Formula & Space group & System & Method & Result & expt. \\
\hline
BFe₂Mn₄ & Fd3̄m, no. 227 & - & DFT-PBE & a-axis length 10.64 Å & - \\
InAs (indium arsenide) & - & +1.2% biaxial strain parallel to (111) & DFT-PBEsol & a-axis length 6.125 Å; mass per unit volume 5.487 g cm⁻³; nearest-neighbor distance averaged over all atoms 2.641 Å; shortest bond length from In to its first coordination sphere 2.641 Å; longest In–X distance (X = first-shell neighbor) 2.656 Å; strain perpendicular to the (111) plane -0.768 % & unstrained InAs (F-43m): a = 6.06 Å (300 K), density = 5.7 g/cm³ \\
Hf₂N₅Ti₂V & C2/m, no. 12 & +1% biaxial strain parallel to (001) & DFT (r2SCAN) & a-axis length 10.31 Å; b-axis lattice constant 3.106 Å; lattice constant c 7.488 Å; mass per unit volume 9.122 g cm⁻³; nearest-neighbor distance averaged over all atoms 2.091 Å; shortest bond length from Hf to its first coordination sphere 2.115 Å & - \\
Co₅Fe₃Pt₈ & Amm2, no. 38 & - & DFT-PBEsol & a-axis length 2.663 Å; b-axis lattice constant 5.345 Å; lattice constant c 29.52 Å; mass per unit volume 15.99 g cm⁻³; nearest-neighbor distance averaged over all atoms 2.632 Å & - \\
NbBr₄ (niobium tetrabromide) & C2/m, no. 12 & - & r2SCAN+D3(BJ) & a-axis length 12.43 Å; b-axis lattice constant 7.162 Å; lattice constant c 8.666 Å; mass per unit volume 4.748 g cm⁻³; nearest-neighbor distance averaged over all atoms 2.533 Å; conventional-cell β 131.6 deg & b = 7.182 Å (298 K, powder X-ray diffraction, on the paper's own axes); NbBr4 (phase not stated): density = 4.72 g/cm³ \\
ordered Sn₀.₅Ge₀.₅Se₀.₅Te₀.₅ & Pm, no. 6 & uniaxial [010] strain of +0.8% & rev-vdW-DF2 & a-axis length 4.576 Å; b-axis lattice constant 4.202 Å; lattice constant c 11.62 Å; mass per unit volume 5.913 g cm⁻³; nearest-neighbor distance averaged over all atoms 2.732 Å; shortest bond length from Te to its first coordination sphere 2.752 Å & - \\
GdNd₄Pb₁₅Ru₈ & Pm, no. 6 & - & PBE+U & a-axis length 7.578 Å; b-axis lattice constant 4.567 Å; lattice constant c 19.32 Å; conventional-cell β 90.60 deg & - \\
C15b AuBe₅ & - & - & DFT-PBE & a-axis length 6.107 Å; mass per unit volume 7.058 g cm⁻³; nearest-neighbor distance averaged over all atoms 2.279 Å & a = 6.097 Å (diffraction) \\
As₂O₇W & P2₁/c, no. 14 & +2.4% biaxial strain parallel to (010) & DFT (LDA) & a-axis length 7.316 Å; b-axis lattice constant 7.165 Å; lattice constant c 10.67 Å; mass per unit volume 5.333 g cm⁻³; nearest-neighbor distance averaged over all atoms 1.742 Å; shortest bond length from As to its first coordination sphere 1.706 Å & - \\
CeO₂ (ceria) & P4₂/mnm, no. 136 & - & DFT-PBE & a-axis length 5.152 Å; lattice constant c 3.625 Å; mass per unit volume 5.941 g cm⁻³; nearest-neighbor distance averaged over all atoms 2.268 Å & CeO2 (Fm-3m): density = 7132 kg/m³, or 7.132 g/cm³ (296 K) \\
Si₈TaW₃ & C2/m, no. 12 & uniaxial [100] strain of +3% & DFT-PBE & a-axis length 8.848 Å; b-axis lattice constant 3.215 Å; lattice constant c 12.60 Å; mass per unit volume 9.301 g cm⁻³; nearest-neighbor distance averaged over all atoms 2.633 Å; shortest bond length from W to its first coordination sphere 2.615 Å & - \\
BiSbTe₄Tl₂ & C2/m, no. 12 & uniaxial [100] strain of +0.75% & DFT-PBE & a-axis length 16.16 Å; b-axis lattice constant 4.521 Å; lattice constant c 7.841 Å; mass per unit volume 7.341 g cm⁻³; nearest-neighbor distance averaged over all atoms 3.201 Å; shortest bond length from Sb to its first coordination sphere 3.110 Å & - \\
O₆Sr₂TaTi & P4/mmm, no. 123 & - & DFT-PBEsol & a-axis length 3.963 Å; lattice constant c 7.932 Å; mass per unit volume 6.666 g cm⁻³; nearest-neighbor distance averaged over all atoms 2.124 Å & - \\
ordered Sn₀.₇₅Si₀.₂₅C & P4̄3m, no. 215 & - & DFT (r2SCAN) & a-axis length 4.870 Å; mass per unit volume 6.214 g cm⁻³; nearest-neighbor distance averaged over all atoms 2.022 Å & - \\
PtSiV & P6₃/mmc, no. 194 & -0.75% biaxial strain parallel to (0001) & DFT-PBEsol & a-axis length 4.171 Å; lattice constant c 5.332 Å; mass per unit volume 11.33 g cm⁻³; nearest-neighbor distance averaged over all atoms 2.494 Å; shortest bond length from Si to its first coordination sphere 2.408 Å; longest Si–X distance (X = first-shell neighbor) 2.753 Å & - \\
CrPS₄ (chromium thiophosphate) & - & two-dimensional structure & DFT-PBEsol & a-axis length 7.164 Å; b-axis lattice constant 10.79 Å; nearest-neighbor distance averaged over all atoms 2.107 Å; separation of the outermost nuclei along the surface normal 3.629 Å; shortest bond length from Cr to its first coordination sphere 2.362 Å; longest Cr–X distance (X = first-shell neighbor) 2.413 Å & - \\